First-principles data

formula; space group; system; expt.; method; remark; result
ordered Hf0.5Zr0.5PdAl; P-62m; -; -; PET-OMat-S (machine-learned potential); -; bulk elastic modulus 131 GPa
Pb2ScNbO6; Amm2; on the lattice of Pb2InNbO6; -; MACE-MPA-0 (machine-learned potential); -; "isotropic shear modulus μ (Hill approximation) 31.08 GPa; E_VRH 80.88 GPa"
HfPd6Ge3Si3; P-6m2; -; -; PBEsol; -; cell volume per atom 15 Å3/atom
AgAlTe2; P3m1; -; -; PBEsol; -; "average DOS within approximately ±0.2 eV of the Fermi level 0.191 states/eV per atom; Fermi velocity averaged over the Fermi surface 2.889 10⁵ m/s"
Li2AgAs; Cmcm; -; -; PBE; -; "ρ 4.546 g/cm3; average nearest-neighbor distance 2.619 Å; a 7.686 Å; cell parameter along the b axis 6.820 Å; lattice constant c 5.481 Å; mean bond length between the As site and its 10 nearest neighbours 2.820 Å"
Sc2Ge2Se5; P-3m1; -; -; HSE06; -; theoretical minimum direct band gap 1.196 eV
YScInN3; Imm2; -; -; PBEsol; -; longest center-to-vertex distance in the N coordination polyhedron 2.430 Å
RhCo2; P-3m1; -; -; PBEsol; doubtful: it includes the strain energy of another functional's geometry; ΔHf 0.1 eV/atom
γ-Li3AsO4; Pnma; +1.5% biaxial strain in the (001) plane, other dimensions held; -; PBE; doubtful; reciprocal of the direction-averaged inverse hole effective mass 4.015 m0
NiSi; F-43m; at 12 gigapascals; NiSi (Pnma) at ambient pressure: volume 12.15 Å³/atom (diffraction); RPBE; -; cell volume per atom 16 Å3/atom
NaZn2Ge2; I4/mmm; under uniaxial strain of +1% in the [001] direction; -; MACE-MPA-0 (machine-learned potential); -; cell volume per atom 20 Å3/atom
Nb3Sn; Pm-3m; -0.5% biaxial strain in the (111) plane; -; PBE; -; "average DOS within approximately ±0.2 eV of the Fermi level 1.027 states/eV per atom; elastic strain energy 1.022 meV/atom; average in-plane stress (σxx + σyy)/2 (tensile > 0) -1.457 GPa"
In2B3N3P2; Cm; -; -; PET-OMat-S (machine-learned potential); -; lowest zone-center optical phonon frequency (negative if imaginary) -381.1 cm-1
AlBN2; Amm2; at 1 gigapascals; -; rVV10; -; cell volume per atom 11 Å3/atom
CuIn2Al3O8; Cm; +1.6% biaxial strain in the (001) plane, other dimensions held; -; PBE; -; net magnetization 0.0 μ_B/atom
Cd4SSeTe2; Pmm2; -; -; PET-MAD-S 1.6 (machine-learned potential); without LO-TO splitting; top zone-centre optical mode 194 cm-1